DFT results

r²SCAN+rVV10 run on monoclinic Pa3RbS6 [P21/m] finished: magnetic moment = 0.4 μ_B/atom
r²SCAN+rVV10 run on melonite (NiTe2) finished: shear modulus G = 26.9 GPa, E-modulus = 69.4 GPa, lateral contraction ratio ν = 0.29, density = 7.68 g/cc, bulk modulus = 48.3 GPa, universal anisotropy index A^U = 2.3; vs lab value: density = 7.73 g/cm³ (melonite, calculated from X-ray cell), bulk modulus = 53.3 GPa (synchrotron powder XRD at room temperature)
r2SCAN meta-GGA run on monoclinic CaSr8Ba2 [C2/m] finished: electron occupation of the 5p subshell per barium atom = 6.0, centre of gravity of the occupied Ba 5p states with respect to the Fermi energy = -14.61 eV
r²SCAN+rVV10 run on monoclinic ScCsGeS3 [P21/m] finished: average Bader charge of Cs = 0.82 e, average Bader charge of Sc = 1.88 e, average Bader charge of Ge = 0.76 e, average Bader charge of S = -1.15 e
r2SCAN meta-GGA run on triclinic Cr2Ag2O7 [P-1] finished: formation enthalpy = -1.4 eV atom⁻¹; vs lab value: formation enthalpy = -1218 kJ/mol, or -1.148 eV/atom (298 K)
r²SCAN+rVV10 shifted to the HSE06 gap run on monoclinic NpYRb2S4 [P2/m] finished: refractive index at 589 nm nearly normal to the ab plane = 2.21, n(589 nm) at 9° from the a axis = 2.48, refractive index along the b axis at 589 nm = 2.77
r2SCAN meta-GGA run on tetragonal IrCoMg2La6 [I4/m] (remark: metallic, and in good metals electrons carry most of the heat) finished: K/G = 3.78, longitudinal speed of sound = 3.15 km/s, shear sound velocity = 1.39 km/s, average elastic wave velocity vm = 1.57 km/s, Debye temperature = 145 K, minimum lattice thermal conductivity κ_min = 0.32 W/(m K)
r2SCAN meta-GGA run on monoclinic AuPtLa2 [P21/m] finished: wavelength of the dip in reflectivity = 480 nm, reflectivity at the dip wavelength = 33 %
r2SCAN meta-GGA run on HfNbAu [P4/nmm] finished: mean Hf Bader volume = 15.2 Å^3, mean Nb Bader volume = 19.8 Å^3, mean Au Bader volume = 21.6 Å^3
r2SCAN meta-GGA run on tetragonal PdRh6Mo [P4/mmm] finished: ε2 at 3 eV excluding the intraband (Drude) term = 22, ε2 at 5 eV excluding the intraband (Drude) term = 5.0
r2SCAN meta-GGA run on rhombohedral Rh3Hf2Sc2 [R-3m] finished: average Bader charge of Sc = 1.50 e, average Bader charge of Hf = 1.58 e, average Bader charge of Rh = -2.06 e
r²SCAN+U run on triclinic FeVP2O8 [P1] finished: atomic volume = 12 Å^3/atom
r2SCAN meta-GGA run on orthorhombic NiCo3Y4 [Pmm2] finished: largest sphere-integrated spin magnetic moment = 1.50 μ_B
r2SCAN meta-GGA run on Sc2InB2 [Cmmm] finished: ε2 at 3 eV excluding the intraband (Drude) term = 13, ε2 at 5 eV excluding the intraband (Drude) term = 8.7
r2SCAN meta-GGA run on monoclinic PtCaSi [P21/c] finished: mean Ca Bader volume = 13.4 Å^3, mean Pt Bader volume = 28.8 Å^3, mean Si Bader volume = 17.4 Å^3
r2SCAN meta-GGA run on tetragonal Al4CuRh5 [P4/mmm] finished: reflectance (λ = 450 nm) = 51 %, reflectance (λ = 550 nm) = 50 %, reflectance (λ = 633 nm) = 54 %, reflectance (λ = 650 nm) = 55 %
r2SCAN meta-GGA run on tetragonal In2PdMg2 [I41/amd] finished: electric field gradient Vzz at Mg = 1.19 ×10²¹ V/m², EFG asymmetry parameter η at the Mg site = 0.74, unsigned quadrupole coupling constant (QCC) of Mg = 5.71 MHz, highest-frequency Mg NQR line = 1.58 MHz, electric field gradient Vzz at Pd = 2.05 ×10²¹ V/m², EFG asymmetry parameter η at the Pd site = 0.00
r2SCAN meta-GGA run on tetragonal CuNi2La5 [I4/mcm] finished: formation enthalpy = -0.1 eV atom⁻¹
r2SCAN meta-GGA run on orthorhombic Sc4CO [Imma] finished: 44 component of the elastic stiffness tensor in Voigt notation = 86.7 GPa, 55 component of the elastic stiffness tensor in Voigt notation = 83.5 GPa, 66 component of the elastic stiffness tensor in Voigt notation = 37.2 GPa
r²SCAN+rVV10 run on orthorhombic FeRbSeS [Immm] finished: energy above the ground-state hull = 20 meV/atom, cohesive energy = 3.86 eV atom⁻¹, density = 3.79 g/cc
r²SCAN+U+rVV10 run on orthorhombic TiOCl [Pmmn] finished: electron occupation of the 3d subshell per titanium atom = 2.2, VBM-referenced center of mass of the occupied Ti 3d partial DOS = -3.03 eV, electron occupation of the 2p subshell per oxygen atom = 5.0, VBM-referenced center of mass of the occupied O 2p partial DOS = -4.90 eV, electron occupation of the 3p subshell per chlorine atom = 5.4, VBM-referenced center of mass of the occupied Cl 3p partial DOS = -3.66 eV
r2SCAN meta-GGA run on orthorhombic Ni3Na2Se4 [Fmmm] finished: energy above the ground-state hull = 34 meV/atom, cohesive energy = 3.53 eV atom⁻¹, density = 4.88 g/cc
r²SCAN+rVV10 run on C16H16CuO4 [P-1] finished: magnetic moment = 0.0 μ_B/atom
r2SCAN meta-GGA run on Y2NiPt3Ge4 [P-4m2] finished: Fermi-level DOS projected onto Y 4d orbitals (per eV per Y atom) = 0.78, Fermi-level DOS projected onto Ni 3d orbitals (per eV per Ni atom) = 1.03, Fermi-level DOS projected onto Pt 5d orbitals (per eV per Pt atom) = 0.35, Fermi-level DOS projected onto Ge 4s orbitals (per eV per Ge atom) = 0.081, Fermi-level DOS projected onto Ge 4p orbitals (per eV per Ge atom) = 0.39